When NiAs-type MnSe (+2% biaxial strain in the (0001) plane, other dimensions held) is calculated with DFT (PBE), the maximum spin magnetic moment on a single atom is 3.998 μB, the strain energy is 5.367 meV/atom and the avg. in-plane stress (+ = tension) is 2.638 GPa. When rhombohedral chromium iron oxide (Cr3FeO6) [R3] is calculated with DFT (PBE), the maximum spin magnetic moment on a single atom is 3.796 μB. When tetragonal cobalt zinc iridium oxide (CoZnIrO4) [P4_122] is calculated with DFT (r2SCAN), the maximum spin magnetic moment on a single atom is 2.710 μB. When trigonal barium cobalt copper oxide (Ba2CoCuO6) [P-3m1] (-4.5% uniaxial strain along [0001], other dimensions held) is calculated with DFT (PBEsol) (remark: doubtful), the maximum spin magnetic moment on a single atom is 0.574 μB, the strain energy is 19.86 meV/atom and the applied uniaxial stress (σ > 0 for tension) is -12.73 GPa. We ran DFT (r2SCAN) on orthorhombic copper chromium vanadium oxide (CuCrVO4) [Imma] and found that its maximum spin magnetic moment on a single atom is 3.580 μB. When monoclinic cadmium iron zinc fluoride (CdFeZnF6) [Cc] is calculated with DFT (r2SCAN), the maximum spin magnetic moment on a single atom is 3.710 μB. When monoclinic MnPS3 [C2/m] is calculated with hybrid DFT (HSE06) (remark: not the ground state), the maximum spin magnetic moment on a single atom is 4.473 μB. Measurements on MnPS3 (C2/m) find an ordered moment of 4.43 μB (monoclinic layered, antiferromagnetic, for Mn, neutron powder diffraction). We ran PBE+U on tetragonal barium manganese oxide (Ba4MnO5) [I4/m] and found that its maximum spin magnetic moment on a single atom is 4.620 μB. When cubic manganese chromium oxide (MnCr2O4) [F-43m] (+1% biaxial strain in the (001) plane) is calculated with PBEsol+U, the maximum spin magnetic moment on a single atom is 4.558 μB. When CuMn2AsSe4 [Cm] is calculated with DFT (PBEsol), the maximum spin magnetic moment on a single atom is 3.889 μB. When monoclinic cadmium manganese zinc telluride (Cd2MnZnTe4) [Cm] is calculated with r²SCAN0, the maximum spin magnetic moment on a single atom is 4.529 μB. When tetragonal CaMnAsBi [I4/mmm] (+4.5% biaxial strain in the (001) plane) is calculated with HSE03, the maximum spin magnetic moment on a single atom is 4.188 μB. We ran LDA+U on Li2CoTiO4 [C2/m] and found that its maximum spin magnetic moment on a single atom is 2.639 μB. We ran DFT (r2SCAN) on rhombohedral sodium calcium cobalt fluoride (Na2CaCo2F8) [R-3m] and found that its maximum spin magnetic moment on a single atom is 2.710 μB. We ran DFT (r2SCAN) on orthorhombic strontium copper nickel oxide (Sr2CuNi2O5) [Cmmm] and found that its maximum spin magnetic moment on a single atom is 0.390 μB. We ran rSCAN on orthorhombic barium copper fluoride (BaCuF4) [Cmc2_1] (+3% biaxial strain in the (001) plane, other dimensions held) and found that its maximum spin magnetic moment on a single atom is 0.781 μB. We ran hybrid DFT (HSE06) on La2RuAlO6 [P4/mmm] (at 4 GPa) (remark: doubtful) and found that its maximum spin magnetic moment on a single atom is 0.771 μB. We ran DFT (PBE) on tetragonal lithium nickel indium fluoride (LiNi2InF8) [I422] and found that its maximum spin magnetic moment on a single atom is 1.621 μB. We ran DFT-LDA on tetragonal lead titanium tantalum oxide (Pb2TiTaO6) [P4/mmm] (+1% uniaxial strain along [100], other dimensions held) (remark: doubtful) and found that its maximum spin magnetic moment on a single atom is 0.001 μB. We ran optB86b-vdW on tetragonal Pb4AlRuTa2O12 [I4/mmm] and found that its maximum spin magnetic moment on a single atom is 0.746 μB. When monoclinic potassium chromium oxide (KCrO2) [C2/m] is calculated with SCAN, the maximum spin magnetic moment on a single atom is 2.802 μB. When rhombohedral cesium manganese chloride (CsMnCl3) [R-3m] is calculated with DFT (PBEsol) (remark: not the ground state), the maximum spin magnetic moment on a single atom is 4.422 μB. We ran DFT-LDA on hcp Tm [P6_3/mmc] (+3% biaxial strain in the (0001) plane, other dimensions held) and found that its maximum spin magnetic moment on a single atom is 1.171 μB, its strain energy is 11.06 meV/atom and its avg. in-plane stress (+ = tension) is 2.043 GPa. Measurements on unstrained Tm (hexagonal, P63/mmc) find an ordered moment of 7 μB (for Tm, neutron diffraction). When monoclinic cadmium manganese telluride (CdMnTe2) [Cm] (+2.25% shear strain between [100] and [010]) is calculated with vdW-DF2, the maximum spin magnetic moment on a single atom is 4.428 μB, the strain energy is 0.683 meV/atom and the shearing stress is 0.256 GPa. When ScBi2FeO6 [R3] (+1.2% uniaxial strain along [0001]) is calculated with PBEsol+U, the maximum spin magnetic moment on a single atom is 4.183 μB. When orthorhombic intermetallic Mn2PtPd [Pmmm] is calculated with DFT (PBEsol), the maximum spin magnetic moment on a single atom is 3.536 μB. As measured, Mn2PtPd (alloy, P4/mmm) has an ordered moment of 4.09 μB (for Mn, 296 K, neutron powder diffraction). When tetragonal lanthanum gadolinium vanadium oxide (LaGdV2O6) [P4/mmm] (at 4 GPa) is calculated with DFT (r2SCAN) (remark: not the ground state), the maximum spin magnetic moment on a single atom is 6.963 μB. When monoclinic hafnium titanium vanadium oxide (HfTiV2O8) [Pm] (+1.6% biaxial strain in the (010) plane) is calculated with DFT (PBEsol), the maximum spin magnetic moment on a single atom is 0.916 μB. When cubic cesium thallium nickel fluoride (Cs2TlNiF6) [Fm-3m] is calculated with PBE+U, the maximum spin magnetic moment on a single atom is 1.780 μB. When cubic bismuth ruthenium aluminum oxide (Bi2RuAlO6) [Fm-3m] (at 8 GPa) is calculated with DFT (r2SCAN) (remark: doubtful), the maximum spin magnetic moment on a single atom is 0.849 μB. We ran DFT (r2SCAN) on orthorhombic potassium scandium chromium fluoride (KSc2CrF10) [Pmma] and found that its maximum spin magnetic moment on a single atom is 2.870 μB. We ran DFT (PBE) on perovskite TlMnF3 and found that its maximum spin magnetic moment on a single atom is 4.408 μB. In experiments on it, the ordered moment is 4.9 μB (for Mn, neutron powder diffraction).